Calculated properties

With revPBE, we obtain for Hf₃TiO₈ (space group P4̄m2) (in the unit cell of Hf₃ZrO₈) a hole mass (harmonic mean over directions) of 1.581 m_e.

Calculations on Pb₂OBr₂ (space group Cmmm) with DFT-PBE yield a volume of 27.3 Å³ per atom.

Calculations on LaY₃O₆ (space group R3) (-1% (0001) biaxial strain) with DFT-PBEsol yield an energy relative to the unstrained cell of 2.847 meV/atom and a mean in-plane stress, positive in tension of -2.908 GPa.

With hybrid DFT (HSE06), we obtain for LiLaBr₄ (space group R3̄m) a calculated band gap of 3.19 eV.

Calculations on In₂AlP₂As (space group P3m1) with DFT-PBE yield an energy of formation of -0.32 eV per atom.

Calculations on TiO₂ (space group P3₁21) (uniaxial [0001] strain of +1%, laterally clamped) with WC (remark: doubtful) yield a hole mass (harmonic mean over directions) of 1.628 m_e. As measured, unstrained TiO2 (anatase, I41/amd) has a hole mass of 0.8 m_e (298 K).

Calculations on PbSnAs₂ (space group I4̄2d) with DFT-PBEsol yield a density of 6.988 g/cm³, a mean distance to the nearest neighbour of 2.702 Å, a lattice constant a of 7.241 Å, a lattice constant c of 8.624 Å and a mean distance from the Pb site to its 4 nearest neighbours of 2.949 Å.

Calculations on Ag3AsS3 (space group C2/c) (-3% uniaxial strain along [001]) with DFT (r2SCAN) yield a hole mass (harmonic mean over directions) of 1.397 m_e, an energy relative to the unstrained cell of 1.789 meV/atom and a uniaxial stress, positive in tension of -0.842 GPa.

With DFT-PBEsol, we obtain for Y₃AlO₆ (space group Cm) (-2.4% (001) biaxial strain) a mean electron mass of 0.46 electron masses.

Calculations on β-quartz GeO2 (space group P6222) (at 8 GPa) with DFT-PBEsol (remark: doubtful) yield a hole mass (harmonic mean over directions) of 2.598 m_e.

With HSE06@PBE, we obtain for Zn₃S₂Se (space group P3m1) (at p = 6 GPa) a calculated band gap of 3.01 eV.

With PBEsol+D3(BJ), we obtain for Cd₂AsCl (space group P3m1) (remark: doubtful: it relaxed to a cell whose proportions differ from the given one's by over 8%) an energy of formation of -0.26 eV per atom.

With LAK, we obtain for KNbO₃ (space group Pm3̄m) (in the unit cell of AgNbO₃) a lowest optical phonon at the zone centre (negative if imaginary) of -254.9 cm⁻¹.

With PET-MAD-S 1.6 (machine-learned potential), we obtain for PbF2 (space group P41212) a volume of 18.0 Å³ per atom. Measurements on PbF2 (Fm-3m) find a volume of 17.38 Å³/atom (diffraction).

Calculations on TiTaNb₅Ru₇ (space group Amm2) (+1% axial strain in the [100] direction) with DFT-PBE yield a longest distance from Ru to its first shell of neighbours of 3.113 Å and a mean transverse strain of -0.318 %.

With DFT-PBEsol, we obtain for Pb4HfZrSn2O12 (space group Amm2) (-1% biaxial strain in the (100) plane) a mean electron mass of 0.33 electron masses.

Calculations on cubic GaAs (-4.5% axial strain in the [111] direction) with bond-order (force field) yield an energy relative to the unstrained cell of 17.26 meV/atom and a uniaxial stress, positive in tension of -5.312 GPa.

With PET-OMat-S (machine-learned potential), we obtain for AuCuSn2 (space group Pmma) (remark: without LO-TO splitting) a top optical phonon of 191 cm⁻¹.

With DFT-PBEsol, we obtain for W₂TiGeSi₅ (space group I4mm) (+2% (001) biaxial strain) a strain normal to the (001) plane of -0.845 %.

Calculations on wurtzite MgTe (+4.5% (101̄0) biaxial strain) with hybrid DFT (HSE06) yield a calculated smallest direct gap of 2.730 eV. Experiment gives unstrained MgTe (β, wurtzite, P63mc) a band gap of 3.49 eV (direct).

Calculations on a sheet of BiSbSeTe2 with rSCAN yield a calculated smallest direct gap of 1.101 eV.

Calculations on hcp Mg with DFT-PBEsol yield a lattice constant a of 3.188 Å, a lattice constant c of 5.106 Å, a density of 1.796 g/cm³, a mean distance to the nearest neighbour of 3.148 Å, a shortest distance from Mg to its first shell of neighbours of 3.148 Å and a longest distance from Mg to its first shell of neighbours of 3.188 Å. When Mg (P63/mmc) is measured, a = 3.209, c = 5.209 Å (hcp, 300 K) and the density is 1.74 g/cm³ (hex).

Calculations on Pt₆ZnSn (space group P4/mmm) (+1.2% axial strain in the [001] direction) with DFT-PBE yield a lattice constant a of 5.623 Å, a lattice constant c of 4.045 Å, a density of 17.59 g/cm³, a mean distance to the nearest neighbour of 2.785 Å, a shortest distance from Sn to its first shell of neighbours of 2.812 Å and a longest distance from Sn to its first shell of neighbours of 2.862 Å.

With DFT-PBEsol, we obtain for Zn2SSe (space group R-3m) a density of 5.885 g/cm³, a mean distance to the nearest neighbour of 2.554 Å, a lattice constant a of 3.626 Å, a lattice constant c of 35.96 Å and a mean distance from the Zn site to its 6 nearest neighbours of 2.575 Å.